With PBEsol on HSE06 bands + SOC, we obtain for TiSiC2 [R3m] (-0.75% biaxial strain in the (0001) plane) (remark: doubtful) an electron mobility averaged over all directions at 300 K of 59.10 cm²/Vs, an electron mobility at 300 K averaged over directions in the strained plane of 62.13 cm²/Vs and a μ_e at 300 K (⊥ strained plane) of 53.03 cm²/Vs.

Calculations on ordered Sn0.25Si0.75 [#115] (-2.4% uniaxial strain along [100], other dimensions held) with TPSS yield an E_strain of 6.397 meV atom⁻¹ and an applied uniaxial stress (σ > 0 for tension) of -3.669 GPa.

Experimentally, unstrained Ca2ZnN2 (I4/mmm) has a volume of 16.26 Å³/atom (diffraction). Calculations on Ca2ZnN2 [I4/mmm] (+0.8% biaxial strain in the (001) plane) with PET-MAD-S 1.6 (machine-learned potential) yield an atomic volume of 16.2 Å³ per atom.

Calculations on cesium tin phosphide (CsSnP) [#129] with PBEsol yield a θ_D from elastic constants of 133.2 K.

Calculations on Cu3Au-type Au3Li with PBEsol (remark: without LO-TO splitting) yield a highest phonon wavenumber at q = 0 (without LO–TO splitting) of 303 cm⁻¹.

Calculations on sodium thallium oxide (NaTlO2) [#166] with PET-OMAD-S (machine-learned potential) (remark: without LO-TO splitting) yield a highest phonon wavenumber at q = 0 (without LO–TO splitting) of 417 cm⁻¹.

In the lab, unstrained ZnO (P63mc) shows a volume of 11.90 Å³/atom (293 K, diffraction). Calculations on B3 ZnO (-1.5% uniaxial strain along [111]) with revPBE yield an atomic volume of 12.6 Å³ per atom.

In experiments on KYS2 (R-3m), the volume is 25.54 Å³/atom (293 K, diffraction). Calculations on potassium yttrium sulfide (KYS2) [#166] with PBEsol yield an atomic volume of 25.1 Å³ per atom.

With r²SCAN, we obtain for intermetallic TaWAl6 [#65] (remark: without LO-TO splitting) a highest phonon wavenumber at q = 0 (without LO–TO splitting) of 407 cm⁻¹.

Calculations on AuTa [P4/mmm] with PBEsol yield an atomic volume of 16.9 Å³ per atom.

With RPBE, we obtain for intermetallic Ti2NbAl5 [#123] an E_f of -0.38 eV atom⁻¹.

Calculations on tungsten tantalum niobium carbide (WTaNb2C4) [#123] with PBEsol yield an atomic volume of 10.8 Å³ per atom.

With PBE+D3(BJ), we obtain for CdCl2-type CdBr2 (at 2 GPa) an atomic volume of 26.9 Å³ per atom.

With GFN1-xTB (tight binding), we obtain for cubic BAs (+1% biaxial strain in the (001) plane) an effective mass of electrons of 0.36 m0.

With PBEsol, we obtain for tungsten platinum silicide (WPtSi) [#216] a theoretical E_g of 0.00 eV.

With r²SCAN, we obtain for blue gold (In2Au) a density of electronic states g(E) within roughly 0.2 eV on either side of the Fermi level of 0.335 states/eV per atom, an average Fermi velocity of 11.89 10⁵ m/s, a free-carrier plasma energy averaged over all directions of 7.534 eV and a product of resistivity and electron mean free path, averaged over directions of 11.18 10⁻¹⁶ Ω m².

With PBEsol, we obtain for tetragonal MgH2 (+1% uniaxial strain along [110], other dimensions held) an E_strain of 0.269 meV atom⁻¹.

Experiment gives NbN (Fm-3m) a plasma energy of 7.17 eV (film, 295 K, Drude-Lorentz fit to published optical spectra), a plasma energy of 10.6 eV (film, ellipsometry) and a plasma energy of 9.15 eV (film, Drude-Lorentz fit to a published dielectric function). With r²SCAN, we obtain for anti-NiAs-type NbN a density of electronic states g(E) within roughly 0.2 eV on either side of the Fermi level of 0.177 states/eV per atom, an average Fermi velocity of 4.522 10⁵ m/s, a free-carrier plasma energy averaged over all directions of 3.096 eV, an in-plane Drude plasma frequency of 2.895 eV, an unscreened plasma frequency along c of 3.464 eV and a product of resistivity and electron mean free path, averaged over directions of 25.13 10⁻¹⁶ Ω m².

Calculations on intermetallic AuAl2 [#225] (on the lattice of PtAl2) with PBEsol yield a density of electronic states g(E) within roughly 0.2 eV on either side of the Fermi level of 0.291 states/eV per atom, an average Fermi velocity of 11.04 10⁵ m/s, a modulus of rigidity (Hill average) of 43.22 GPa, a Hill-averaged Young's modulus of 118.1 GPa, a C11 of 188.2 GPa and a C12 of 127.1 GPa.

With PET-MAD-S 1.6 (machine-learned potential), we obtain for Ca3SbCl3 [#221] a polycrystalline longitudinal sound velocity of 4.859 km s⁻¹, a shear sound speed (polycrystalline) of 2.922 km s⁻¹ and a θ_D from elastic constants of 309.6 K.

With TPSS, we obtain for tantalum ruthenium nitride (TaRuN) [#129] a theoretical E_g of 0.00 eV.

Experimentally, ScAuSn (F-43m) at ambient pressure has a volume of 22.04 Å³/atom (diffraction). With PBEsol, we obtain for half-Heusler ScAuSn [F-43m] (at 1.5 GPa) an atomic volume of 21.7 Å³ per atom.

In the lab, unstrained Rb2Se (Fm-3m) shows a volume of 42.97 Å³/atom (diffraction). Calculations on antifluorite Rb2Se (+1.2% biaxial strain in the (001) plane) with PET-MAD-S 1.6 (machine-learned potential) yield an atomic volume of 43.9 Å³ per atom.

Measurements on MgSiO3 (enstatite, Pbca) find a band gap of 8.8 eV (300 K, normal-incidence specular reflectance). Calculations on ilmenite-type MgSiO3 with HSE06@PBE yield a theoretical E_g of 8.00 eV.